First-principles data

SevenNet-l3i5 (machine-learned potential) gives Hf3PtCu2 (P4/mmm, #123) a G_VRH of 31.55 GPa, a Young's modulus E in the Hill approximation of 88.41 GPa, a C11 of 177.2 GPa, a C12 of 131.2 GPa, a C13 of 138.7 GPa and a C33 of 170.0 GPa.
GGA-PBEsol predicts that VP4 (C2/m) has a density of states within about 0.2 eV of the Fermi energy of 0.335 states/eV per atom, a G_VRH of 99.98 GPa, a Young's modulus E in the Hill approximation of 239.9 GPa, a polarization-averaged intraband plasma energy of 3.770 eV, a ρ × λ (directional average) of 17.78 10⁻¹⁶ Ω m² and a VRH Poisson's ratio of 0.200.
HSE predicts that Ba2SrWO6 (I4/m) has a computed band-gap energy of 4.36 eV.
In the lab, unstrained KNbO3 (orthorhombic perovskite, Amm2) shows a highest zone-centre phonon of 600 cm⁻¹ (ceramic, 300 K, Raman). HSE gives tetragonal potassium niobate (+2% uniaxial strain along [001], other dimensions held) (remark: without LO-TO splitting) an ω_max(Γ) of 697 cm⁻¹.
GGA-PBEsol predicts that Li3WO3F3 (R3, #146) has a C33 of 125.6 GPa, a C44 of 27.56 GPa, a max. Γ phonon freq. (computed cell) of 927.1 cm⁻¹, a VRH Poisson's ratio of 0.270, a longitudinal acoustic velocity (polycrystalline average) of 4.692 km/s and an isotropic aggregate VS of 2.634 km/s.
DFT-LDA gives HfTiCSb (P6_3mc, #186) an E_form of -0.81 eV/atom.
DFT-LDA predicts that TiRuPtAl (F-43m) has an E_form of -0.86 eV/atom.
GGA-PBEsol gives L12 HfPt3 (-2.25% biaxial strain in the (001) plane) a frequency of the lowest Γ-point optical mode (negative values denote imaginary frequencies) of 110.0 cm⁻¹.
GGA-PBEsol predicts that NbWTi2Si4 (Pmm2) has an E_form of -0.41 eV/atom.
r2SCAN+D3(BJ)-ATM predicts that Zn2GeSiP4 (I-4, #82) has a direction-averaged optical dielectric constant of 9.990 and a directionally averaged long-wavelength refractive index of 3.161.
DFT-LDA predicts that Ag2PbTe3 (Imm2) has a density of states within about 0.2 eV of the Fermi energy of 0.310 states/eV per atom, a G_VRH of 11.31 GPa, a Young's modulus E in the Hill approximation of 31.44 GPa, a VRH Poisson's ratio of 0.390, a longitudinal acoustic velocity (polycrystalline average) of 3.027 km/s and an isotropic aggregate VS of 1.286 km/s.
HSE gives CaSi3Ge (Fmm2, #42) a computed band-gap energy of 0.00 eV.
HSE predicts that HfPt2Ag (P4/mmm, #123) has an average volume per atom of 17.0 Å³ per atom.
CAM-B3LYP predicts that Cd6SeS3Te2 (C2) has a computed band-gap energy of 4.08 eV.
RPA@r2SCAN gives CaMgScIn (F-43m, #216) an E_form of -0.24 eV/atom.
rVV10 predicts that HfZr2S2Se4 (P3m1) (at 6 GPa) has a frequency of the lowest Γ-point optical mode (negative values denote imaginary frequencies) of 34.74 cm⁻¹.